When ScAu2 (I4/mmm) is calculated with DFT (r2SCAN), the mean density of states in a window of roughly ±0.2 eV centred on EF is 0.344 states/eV per atom and the mean Fermi speed is 6.013 10⁵ m/s.

Experimentally, Mg0.25Zn0.75O (alloy, P63mc) has a band gap of 3.83 eV (film, optical absorption). We ran HSE06@PBE on ordered Mg₀.₂₅Zn₀.₇₅O (Pm, monoclinic) and found that its theoretical band-gap energy is 3.11 eV.